First-principles data

- BaNiN in Pnma: r2SCAN meta-GGA volume per atom 20 Å3/atom; vs observed: volume = 19.89 Å³/atom (diffraction)
- gray selenium: r2SCAN+rVV10 ρ_calc 4.88 g cm⁻³, signed distance to the hull of all other phases (positive above) 0 meV atom⁻¹, E_coh 2.70 eV per atom; vs observed: density = 4.81 g/cm³ (hexagonal chains, 298 K), cohesive energy = 54.3 kcal/mol
- Pt3Co13 in Amm2, No. 38, double counting: fixed, kelvin: 600: r2SCAN+DMFT at 600 K with a fixed double counting, paramagnetic PM-state E_gap (DMFT) 0.0 eV
- Mg5SeS4 in C2/m, No. 12: r2SCAN meta-GGA formation energy from the elements -1.6 eV per atom